Simulation summary

Compound & Symmetry & System & Functional & Remark & Result & experiment \\
\hline
Ga2B2P3Sb & P1 & neutral Ga vacancy (site 1 of 4), 32-atom cell & hybrid DFT (HSE06) & - & calculated maximum gap around the Fermi energy 0.345 eV; calculated energy gap between occupied and unoccupied states 0.000 eV & - \\
Cd4SeTe3 & Pc & As substituting for Te (site 2 of 3), 1 in 12 & MVS & - & calculated maximum gap around the Fermi energy 1.824 eV; calculated energy gap between occupied and unoccupied states 0.000 eV & - \\
In$_{7}$Te$_{10}$ & R32 & molybdenum replacing indium (site 1 of 3), 1/14 substitution & hybrid DFT (HSE06) & doubtful: a missing or small moment may come from starting with too little spin, or none & calculated maximum gap around the Fermi energy 1.098 eV; calculated energy gap between occupied and unoccupied states 1.098 eV; total magnetic moment per cell 1 Bohr magnetons; highest spin moment of any atom 0.930 Bohr magnetons & - \\
InAl3N2P2 & Pm & - & r2SCAN+rVV10 & - & calculated maximum gap around the Fermi energy 0.385 eV; calculated energy gap between occupied and unoccupied states 0.385 eV & - \\
β-NiB$_{4}$O$_{7}$ & - & - & DD-r2SCANH & doubtful & calculated maximum gap around the Fermi energy 6.636 eV & - \\
Ga$_{5}$As$_{3}$Se$_{3}$ & Pmm2 & germanium replacing arsenic (site 1 of 2), 1/12 substitution & DFT (r2SCAN) & doubtful: the moment doesn't fit the electron count, so bands are partly filled on this k-mesh & calculated maximum gap around the Fermi energy 0.950 eV; calculated energy gap between occupied and unoccupied states 0.000 eV & undoped Ga2.5As1.5Se1.5 (alloy, sphalerite, F-43m): band gap = 1.6 eV (conductivity and Hall vs temperature) \\
cesium tellurium iodide & Fm$\bar{3}$m & neutral interstitial hydrogen atom, calculated in a cell of 36 atoms & DFT (PBEsol) & - & calculated maximum gap around the Fermi energy 0.695 eV; calculated energy gap between occupied and unoccupied states 0.000 eV & undoped Cs2TeI6 (Fm-3m): optical gap = 1.59 eV (approximate, UV-visible diffuse reflectance) \\
Ga7P6As & R3 & Si substituting for Ga (site 3 of 3), 1 in 14 & r2SCAN+D3(BJ) & - & calculated maximum gap around the Fermi energy 1.773 eV; calculated energy gap between occupied and unoccupied states 0.000 eV & - \\
copper(I) nitrate & R$\bar{3}$c & - & DFT (PBEsol) & - & calculated maximum gap around the Fermi energy 0.318 eV; calculated energy gap between occupied and unoccupied states 0.318 eV & - \\
Cd$_{8}$S$_{5}$SeTe$_{2}$ & Pmm2 & mercury replacing cadmium (site 1 of 6), 1/16 substitution & hybrid DFT (HSE06) & - & calculated maximum gap around the Fermi energy 1.240 eV; calculated energy gap between occupied and unoccupied states 1.240 eV & - \\
BaCuAsS$_{4}$ & I$\bar{4}$ & selenium replacing sulfur, 6.25% Se-doped & DD-r2SCANH & - & calculated maximum gap around the Fermi energy 2.307 eV; calculated energy gap between occupied and unoccupied states 2.307 eV & - \\
AlB2P2As & C2 & - & r2SCAN+rVV10 & - & calculated maximum gap around the Fermi energy 0.844 eV; calculated energy gap between occupied and unoccupied states 0.844 eV & - \\
RbZn$_{2}$BO$_{3}$Cl$_{2}$ & R32 & germanium replacing boron, 1/4 substitution & DFT (r2SCAN) & - & calculated maximum gap around the Fermi energy 1.819 eV; calculated energy gap between occupied and unoccupied states 1.449 eV & undoped RbZn2BO3Cl2 (R32): optical gap = 6.26 eV (UV absorption) \\
BeLa$_{3}$LuS$_{7}$ & P6$_{3}$ & bromine replacing sulfur (site 1 of 3), 1/14 substitution & hybrid DFT (HSE06) & doubtful & calculated maximum gap around the Fermi energy 2.369 eV; total magnetic moment per cell 0.000 Bohr magnetons; highest spin moment of any atom 0.000 Bohr magnetons & - \\
β-indium monoselenide & - & tantalum replacing indium, 1/16 substitution & rVV10 & - & calculated maximum gap around the Fermi energy 0.235 eV; calculated energy gap between occupied and unoccupied states 0.000 eV & undoped InSe (P63/mmc): band gap = 1.28 eV \\
zinc silicate phase II & - & beryllium replacing silicon, 1/6 substitution & hybrid DFT (HSE06) & - & calculated maximum gap around the Fermi energy 2.728 eV; calculated energy gap between occupied and unoccupied states 1.250 eV; total magnetic moment per cell 2 Bohr magnetons; highest spin moment of any atom 0.404 Bohr magnetons & undoped Zn2SiO4 (willemite, R-3): band gap = 5.4 eV \\
Cd6ZnS7 & F222 & - & r2SCAN+SOC & - & calculated maximum gap around the Fermi energy 1.608 eV; calculated energy gap between occupied and unoccupied states 1.608 eV & - \\
Ca$_{4}$NiO$_{6}$ & R$\bar{3}$c & platinum replacing nickel, 1/4 substitution & LDA+U & - & calculated maximum gap around the Fermi energy 1.198 eV; calculated energy gap between occupied and unoccupied states 1.198 eV & - \\
Ga$_{4}$AlAs$_{2}$Sb$_{3}$ & Cm & - & HISS & - & calculated maximum gap around the Fermi energy 1.375 eV; calculated energy gap between occupied and unoccupied states 1.375 eV & - \\
SrBi$_{2}$O$_{4}$ & C2/m & rhenium replacing bismuth (site 1 of 2), 1/8 substitution & ωB97X & doubtful & calculated maximum gap around the Fermi energy 5.746 eV & - \\
InGa$_{2}$As$_{3}$ & P1 & neutral vacant arsenic site (site 3 of 4), calculated in a cell of 36 atoms & vdW-DF3-opt2 & - & calculated maximum gap around the Fermi energy 0.284 eV; calculated energy gap between occupied and unoccupied states 0.000 eV & - \\
Bi$_{2}$Sb$_{4}$Se$_{4}$Te$_{5}$ & P1 & neutral vacant antimony site (site 2 of 4), calculated in a cell of 30 atoms & HSE06+D3(BJ) & - & calculated maximum gap around the Fermi energy 0.505 eV; calculated energy gap between occupied and unoccupied states 0.000 eV & - \\
Li$_{2}$PdTeO$_{6}$ & R3 & neutral palladium interstitial, calculated in a cell of 40 atoms & mBJ & - & calculated maximum gap around the Fermi energy 1.515 eV; calculated energy gap between occupied and unoccupied states 0.537 eV & - \\
K$_{3}$GeSe$_{3}$ & C2/m & lead replacing germanium, 1/4 substitution & GW (G0W0 from r2SCAN) & - & calculated maximum gap around the Fermi energy 2.663 eV; calculated energy gap between occupied and unoccupied states 2.663 eV & - \\
NbVO$_{5}$ & P2$_{1}$/m & tantalum replacing vanadium, 25% Ta-doped & PBE0 & - & calculated maximum gap around the Fermi energy 4.120 eV; calculated energy gap between occupied and unoccupied states 4.120 eV & - \\
Cd$_{7}$ZnS$_{2}$Se$_{6}$ & Pm & - & hybrid DFT (HSE06) & - & calculated maximum gap around the Fermi energy 1.628 eV; calculated energy gap between occupied and unoccupied states 1.628 eV & - \\
In$_{2}$Al$_{4}$P$_{5}$Sb & P3m1 & neutral indium interstitial, calculated in a cell of 36 atoms & DFT (r2SCAN) & - & calculated maximum gap around the Fermi energy 0.851 eV; calculated energy gap between occupied and unoccupied states 0.000 eV & - \\
BeZn$_{3}$Se$_{4}$ & P$\bar{4}$3m & - & r2SCAN+D4 & - & calculated maximum gap around the Fermi energy 2.534 eV; calculated energy gap between occupied and unoccupied states 2.534 eV & - \\
Cd$_{4}$HgSeTe$_{4}$ & Cm & neutral vacant tellurium site (next to 4 Cd), calculated in a cell of 30 atoms & DFT (LDA) & - & calculated maximum gap around the Fermi energy 0.688 eV; calculated energy gap between occupied and unoccupied states 0.688 eV & - \\
beta-germanium nitride & P6$_{3}$/m & selenium replacing germanium, 1/18 substitution & r2SCAN+rVV10 & - & calculated maximum gap around the Fermi energy 1.618 eV; calculated energy gap between occupied and unoccupied states 1.618 eV & - \\
LiCaAlN$_{2}$ & P2$_{1}$/c & - & r2SCAN+D3(BJ)-ATM & - & calculated maximum gap around the Fermi energy 3.272 eV; calculated energy gap between occupied and unoccupied states 3.272 eV & - \\
ordered Sc$_{0.625}$In$_{0.375}$N & Cmmm & - & SOGGA & - & calculated maximum gap around the Fermi energy 0.742 eV; calculated energy gap between occupied and unoccupied states 0.742 eV & - \\